When Co6Cu (P-3m1) is calculated with PET-OMat-S (machine-learned potential), the volume is 11.0 Å³ per atom.

When brookite TiO2 (Pbca) (+1.6% biaxial strain in the (010) plane) is calculated with GGA-PBE, the volume is 11.1 Å³ per atom. Measurements on unstrained TiO2 (Pbca) find a volume of 10.72 Å³/atom (diffraction).

We ran r²SCAN on BaSrNb2O6 (P4/mmm) and found that its volume is 13.5 Å³ per atom.

We ran GGA-PBEsol on ordered Cd0.8Hg0.2Te (Imm2) (uniaxial strain ε = +0.5% along [100]) and found that its volume is 34.3 Å³ per atom.

When MgZn5O6 (R3) (+1% (0001) biaxial strain) is calculated with GGA-PBEsol, the volume is 12.0 Å³ per atom.

When ZrSSe (P3m1) is calculated with LDA, the volume is 22.2 Å³ per atom.

We ran SevenNet-0 (machine-learned potential) on AlV3O6 (R3) and found that its volume is 10.3 Å³ per atom.

We ran CHGNet 0.3.0 (machine-learned potential) on zinc-blende CuCl (F-43m) (started as R3m) and found that its volume is 19.7 Å³ per atom. Experimentally, it has a volume of 19.90 Å³/atom (diffraction).

We ran SCAN on SrAl2SnO6 (I-42m) and found that its volume is 10.3 Å³ per atom.

We ran r²SCAN on Co5Ni2SiGe3 (P-6m2) (under 6 GPa pressure) (remark: doubtful) and found that its volume is 11.5 Å³ per atom.

When h-boron nitride (P63/mmc) is calculated with r2SCAN+rVV10, the volume is 8.8 Å³ per atom. In the lab, it shows a volume of 9.04 Å³/atom (diffraction).

We ran PET-OMAD-S (machine-learned potential) on α′-Ag3In and found that its volume is 17.8 Å³ per atom. Experimentally, it has a volume of 17.79 Å³/atom (diffraction).

We ran PET-OMat-S (machine-learned potential) on Pb4S2SeTe (Cmmm) (-2% uniaxial strain along [010]) and found that its volume is 29.6 Å³ per atom.

When ordered Ta0.5Nb0.5N (Cm) (-3% (010) biaxial strain) is calculated with PET-OMat-S (machine-learned potential), the volume is 12.9 Å³ per atom.

We ran GGA-PBEsol on ordered Ge0.5Si0.5O2 (P21) (under 3 GPa pressure) and found that its volume is 12.8 Å³ per atom.

When Heusler LiPd2Ge (Fm-3m) is calculated with r²SCAN, the volume is 13.7 Å³ per atom.

We ran GGA-PBEsol on NbSiC2 (P3m1) and found that its volume is 12.1 Å³ per atom.

When Ta3V (P2/m) (-1.6% (001) biaxial strain) is calculated with PET-OMAD-S (machine-learned potential), the volume is 16.5 Å³ per atom.

When ordered Sn0.5Ge1.5Pb (I-4m2) (+1.5% (001) biaxial strain) is calculated with GGA-PBE, the volume is 32.7 Å³ per atom.

When Ge2SSe (R-3m) is calculated with GGA-PBEsol, the volume is 20.2 Å³ per atom.

We ran GGA-PBEsol on ordered Hf0.5Ti0.5O2 (Pmmn) (under 8 GPa pressure) and found that its volume is 9.9 Å³ per atom.

When rhombohedral barium titanate (R3m) (uniaxial strain ε = -2.4% along [1-100]) is calculated with GGA-PBE, the volume is 13.4 Å³ per atom. Experimentally, unstrained BaTiO3 (R3m) has a volume of 12.84 Å³/atom (diffraction).

We ran GGA-PBE on perovskite strontium cobaltite (ferromagnetic order) and found that its volume is 11.3 Å³ per atom. Experiment gives SrCoO3 (Pm-3m) a volume of 11.23 Å³/atom (diffraction).

We ran GGA-PBEsol on InAlPSb (R3m) (+1.2% (0001) biaxial strain) and found that its volume is 27.5 Å³ per atom.

When AuCuSnBi (P3m1) is calculated with PET-MAD-S 1.6 (machine-learned potential), the volume is 22.1 Å³ per atom.

We ran PET-OMat-S (machine-learned potential) on CrFeAl2Ge2 (P-4m2) and found that its volume is 15.0 Å³ per atom.

We ran MACE-MPA-0 (machine-learned potential) on IrNi3Ge2Si2 (Pm) (+3% (001) biaxial strain) and found that its volume is 13.9 Å³ per atom.

We ran r²SCAN on alpha-lithium metaborate (-0.5% (001) biaxial strain) and found that its volume is 9.2 Å³ per atom. Experimentally, unstrained LiBO2 (P21/c) has a volume of 9.26 Å³/atom (diffraction).

We ran PBE+D3(BJ) on InGa5Se4S2 (Cm) (+3.6% (100) biaxial strain) and found that its volume is 25.0 Å³ per atom.

When zinc oxide (P4/mmm) (+2.4% (001) biaxial strain) is calculated with LDA, the volume is 13.8 Å³ per atom. When unstrained ZnO (P63mc) is measured, the volume is 11.80 Å³/atom (diffraction).

We ran SCAN on IrMn (P4/mmm) (+2.4% (001) biaxial strain) and found that its volume is 13.2 Å³ per atom. When unstrained IrMn (P4/mmm) is measured, the volume is 13.53 Å³/atom (diffraction).

We ran LDA on Hf2WTiO8 (Cmmm) and found that its volume is 11.4 Å³ per atom.